Computed values

With mBJ, we obtain for LiCrS2 in C2/m (at 6 GPa) a maximum spin magnetic moment on a single atom of 2.667 μ_B. In experiments on LiCrS2 (P-3m1) at ambient pressure, the ordered moment is 2.26 μB (powder, for Cr, neutron diffraction).

Calculations on MgMnO<sub>3</sub> in Cmcm, #63 with LDA+U (remark: not the ground state) yield a maximum spin magnetic moment on a single atom of 2.750 μ_B. Measurements on MgMnO3 (R-3) find an ordered moment of 2.527 μB (for Mn, 3 K, powder neutron diffraction).

Calculations on CuWO3F2 in P21/m (at 16 GPa) with r²SCAN yield a maximum spin magnetic moment on a single atom of 0.739 μ_B.

Calculations on HfZrMn4 in F-43m (spins up-up-down-down) with GGA-PBEsol (remark: doubtful) yield a maximum spin magnetic moment on a single atom of 0.185 μ_B.

With r²SCAN, we obtain for CrO<sub>6</sub>Sn<sub>2</sub> in P4<sub>2</sub>/mnm, #136 (uniaxial strain ε = -1.6% along [110]) a maximum spin magnetic moment on a single atom of 2.085 μ_B, a median optical transition energy E<sub>med</sub> of 4.990 eV, an E<sub>strain</sub> of 3.861 meV/atom and a longitudinal stress in uniaxial tension (+) or compression (−) of -6.545 GPa.

Calculations on CoMnS<sub>4</sub>V in Cm, #8 (spiral order, spins rotating in 120° steps) with GGA-PBEsol yield a maximum spin magnetic moment on a single atom of 1.044 μ_B, a relative total energy (ferromagnetic start = 0) of 49.56 meV per Mn atom and an electronic DOS in a window of about ±0.4 eV centered on the Fermi energy of 0.615 states/eV per atom.

With r²SCAN, we obtain for Lu<sub>2</sub>NiO<sub>4</sub> in Fmmm, #69 a maximum spin magnetic moment on a single atom of 1.503 μ_B.

With HSE, we obtain for NpCuSbO in P4/nmm (+1.8% shear strain between [110] and [001]) a maximum spin magnetic moment on a single atom of 3.383 μ_B.

With GGA-PBEsol, we obtain for Ba<sub>6</sub>Ni<sub>5</sub>O<sub>15</sub> in R32, #155 (+2% (10-10) biaxial strain, out-of-plane dimension fixed) a maximum spin magnetic moment on a single atom of 1.484 μ_B, an E<sub>strain</sub> of 8.014 meV/atom and an average in-plane stress (tensile positive) of 4.885 GPa.

Calculations on Fe<sub>6</sub>Mg<sub>4</sub>MoO<sub>16</sub> in Fmm2, #42 with PBE+U yield a maximum spin magnetic moment on a single atom of 4.210 μ_B.

With HISS, we obtain for MnO<sub>8</sub>Ta<sub>3</sub> in Cm, #8 (remark: not the ground state) a maximum spin magnetic moment on a single atom of 4.261 μ_B.

With PBEsol+SOC, we obtain for BrCrI<sub>2</sub> in Cmcm, #63 (remark: not the ground state) a maximum spin magnetic moment on a single atom of 2.984 μ_B and a maximum absolute local orbital moment of 0.060 μ_B.

With GGA-PBEsol, we obtain for a 2D sheet of ClCrO (uniaxial strain of +0.5% in the sheet plane, transverse to the shortest primitive vector) a maximum spin magnetic moment on a single atom of 2.397 μ_B, an E<sub>strain</sub> of 0.267 meV/atom and a uniaxial stress (tension positive) of 0.925 N/m.

Calculations on AuCoNa<sub>2</sub>O<sub>4</sub> in Pm, #6 (+2% isotropic strain within the (100) plane) with r²SCAN yield a maximum spin magnetic moment on a single atom of 1.682 μ_B.

With GGA-PBEsol, we obtain for ErZrCo2 in Fm-3m (+3% biaxial strain in the (110) plane) a maximum spin magnetic moment on a single atom of 2.601 μ_B and an average in-plane stress (tensile positive) of 4.874 GPa.

Calculations on K2MoOCl5 in I4mm with ωB97X yield a maximum spin magnetic moment on a single atom of 0.920 μ_B.

With r²SCAN+D3(BJ), we obtain for CrF5 in C2/m (on the lattice of MoF5) a maximum spin magnetic moment on a single atom of 1.047 μ_B.

Calculations on ZnMnAsO in P4/nmm (spins parallel) with SOGGA yield a maximum spin magnetic moment on a single atom of 3.818 μ_B.

Calculations on C6H16CoN10O8 in P-1 (+3.6% biaxial strain in the (001) plane) with optPBE-vdW yield a maximum spin magnetic moment on a single atom of 2.642 μ_B.

With LDA, we obtain for SrVF6 in R-3m a maximum spin magnetic moment on a single atom of 0.924 μ_B.

With GGA-PBEsol, we obtain for CuAlF6 in P-3 (-2.4% biaxial strain in the (0001) plane) (remark: doubtful) a maximum spin magnetic moment on a single atom of 0.960 μ_B, an E<sub>strain</sub> of 3.060 meV/atom and an average in-plane stress (tensile positive) of -1.548 GPa.

With HSE06+D3(BJ), we obtain for C<sub>26</sub>H<sub>12</sub>Br<sub>4</sub>FeO<sub>2</sub>S<sub>12</sub> in C2/c, #15 (-2% isotropic strain within the (001) plane) a maximum spin magnetic moment on a single atom of 3.986 μ_B.

Calculations on C6H23N3NiO7S in P-1 with PBEsol+SOC yield a maximum spin magnetic moment on a single atom of 1.532 μ_B and a maximum absolute local orbital moment of 0.135 μ_B.

With SCAN+rVV10, we obtain for Ca<sub>4</sub>CuO<sub>5</sub> in I4/m, #87 a maximum spin magnetic moment on a single atom of 0.660 μ_B.